First-principles data

[PET-MAD-S 1.6+D3(BJ) (machine-learned potential)] antifluorite sodium selenide (space group No. 225): mean lattice thermal conductivity at 300 K = 5.878 W/(m K), mean lattice thermal conductivity at 300 K with a single isotope of each element = 5.963 W/(m K)
[PBEsol] CdNiC2O6 (space group R-3), +2% biaxial strain in the (0001) plane: net magnetic moment = 0.20 μB/atom
[HSE06] orthorhombic MoRh2Zn (space group No. 47): lowest optical phonon at the zone centre (negative if imaginary) = 131.2 cm⁻¹
[HSE06] HfTaZnGa (space group I-4m2): formation energy = -0.21 eV/atom
[r2SCAN] cubic CuPd2In (space group No. 225): density = 10.64 g/cm³, mean distance to the nearest neighbour = 2.707 Å, lattice constant a = 6.251 Å, mean distance from the Cu site to its 8 nearest neighbours = 2.707 Å
[LDA] cubic YInF6 (space group No. 225): volume = 18.2 Å³/atom
[PET-OMat-S (machine-learned potential)] tetragonal Y2CoPtC (space group No. 123): bulk modulus = 120 GPa
[PBEsol] cubic Sc6AlSnC2 (space group No. 225): density of states within about 0.4 eV of the Fermi level = 0.343 states/eV per atom, shear modulus (Hill average) = 89.40 GPa, Young's modulus (Hill average) = 210.3 GPa, highest zone-centre vibration of the computed cell = 542.0 cm⁻¹, energy of mixing from Sc3AlC and Sc3SnC in the Pm-3m structure = -17.08 meV/atom, Poisson's ratio (Hill average) = 0.176
[HISS] monoclinic Co4CuAgAl4 (space group No. 6) (remark: doubtful: the cell isn't fully relaxed): volume = 13.8 Å³/atom
[PET-OMAD-S (machine-learned potential)] orthorhombic ScZrZn2 (space group No. 38): volume = 18.2 Å³/atom
[r2SCAN+SOC] hexagonal molybdenum mononitride (MoN) (space group No. 194), +2.4% (11-20) biaxial strain: calculated band gap = 0.00 eV; vs experiment: unstrained MoN (phase not stated): band gap = 0 eV (a metal, no gap)
[HSE03] Li4In3Ga (space group P4/mmm), on the lattice of Mg4In3Ga: calculated band gap = 0.00 eV
[r2SCAN] tetragonal Ti4CoSi (space group No. 97): volume = 15.0 Å³/atom
[AM05] orthorhombic NbVN2 (space group No. 25), m/n superlattice, m = 3, n = 3: volume = 9.5 Å³/atom
[r2SCAN] Sc2InAlN4 (space group R3m), +2.25% biaxial strain in the (0001) plane: volume = 11.4 Å³/atom
[r2SCAN] tetragonal BaMg3La2 (space group No. 123), ε = -4.5% along [110], all other strain components zero (remark: without LO-TO splitting): highest zone-center phonon frequency = 224 cm-1
[PBEsol] orthorhombic Ba2SrO3 (space group No. 63): bulk modulus = 78 GPa
[PET-MAD-S 1.6 (machine-learned potential)] hexagonal RbAu5 (space group No. 191): volume = 22.3 Å³/atom; vs experiment: volume = 21.30 Å³/atom (diffraction)
[PBEsol] rhombohedral Nb2AgC (space group No. 166): calculated band gap = 0.00 eV
[HSE06] cubic La2AgSi (space group No. 225): calculated band gap = 0.00 eV
[HSE06] cubic SrLaInSn (space group No. 216): lowest optical phonon at the zone centre (negative if imaginary) = 93.76 cm⁻¹
[r2SCAN+rVV10] BaNi2Pb2O7 (space group I4/mmm) (remark: not the ground state): volume = 13.2 Å³/atom
[r2SCAN] tetragonal SrAgSn3 (space group No. 107): density of states within about 0.2 eV of the Fermi level = 0.267 states/eV per atom
[HSE06] ottemannite (tin sesquisulfide), +1.5% uniaxial strain parallel to [010]: calculated smallest direct gap = 1.613 eV, energy relative to the unstrained cell = 1.261 meV/atom, uniaxial stress, positive in tension = 1.047 GPa
[PBEsol] M-yttrium tantalate (remark: without LO-TO splitting): highest zone-center phonon frequency = 805 cm-1; vs experiment: highest zone-centre phonon = 825 cm⁻¹ (powder, Raman at room temperature)
[r2SCAN] NiCuIn4 (space group I422): phonon-limited resistivity at 300 K = 11.5 μΩ cm
[HSE06] Ag2CdPbO4 (space group I-42m): formation energy = -0.46 eV/atom
[r2SCAN] Hf2TaCN2 (space group I4/mmm): volume = 11.5 Å³/atom
[r2SCAN] trigonal Hg6S5Se (space group No. 157): formation energy = -0.23 eV/atom
[MS-B86bl] tetragonal ErFe2Si2 (space group No. 139), +1% (001) biaxial strain: spin polarisation near the Fermi level = -75.99 %, largest spin moment on one atom = 2.637 μB
[GFN1-xTB (tight binding)] GeSi3 (space group Pmma), +2% uniaxial strain along [100], other dimensions held: energy relative to the unstrained cell = 3.956 meV/atom, uniaxial stress, positive in tension = 2.750 GPa
[PBEsol] tetragonal Rb2ZrCl4Br2 (space group No. 139): volume = 30.4 Å³/atom